First-principles data

Q: What does r2SCAN give for a (110)-oriented surface of InP (indium phosphide) (14.5 Å thick film)?
A: The electron affinity (EA) is 4.0 eV.
Experimentally, it has an electron affinity of 4.4 eV ((110) face, derived from the photoelectric threshold).

Task: estimate the PBEsol result for Al3As2Ga2InP4 (Cm).
Answer: bulk modulus 77 GPa

Q: What does r2SCAN+rVV10 give for a (010)-oriented surface of Pt3Se4Te2 (C2/m) (7.7 Å thick film)?
A: The work function is 5.0 eV.

Q: What does revPBE give for neutral aluminum on the arsenic site in Al2AsP (R3m) (+1.2% equibiaxial strain in (0001) ∥ cubic {111}, supercell size: 28 atoms, pure elemental reservoirs) (remark: doubtful: it includes the strain energy of another functional's geometry)?
A: The E_form is 4.0 eV.